AlB2-type titanium diboride [P6/mmm]
functional: DFT (r2SCAN)
mean atomic volume: 8.5 A^3/atom
expt.: volume 8.59 Å³/atom (diffraction)

antifluorite Na2S [Fm-3m]
functional: DFT (PBEsol)
mean atomic volume: 22.9 A^3/atom
expt.: volume 23.39 Å³/atom (diffraction)

stannite CdCu2SiTe4 [I-42m]
functional: SevenNet-l3i5 (machine-learned potential)
mean atomic volume: 28.7 A^3/atom

antifluorite lithium oxide, pressure: 4 GPa
functional: rigid-ion Morse (force field)
mean atomic volume: 8.0 A^3/atom
expt.: Li2O (Fm-3m) at ambient pressure: volume 8.19 Å³/atom (diffraction)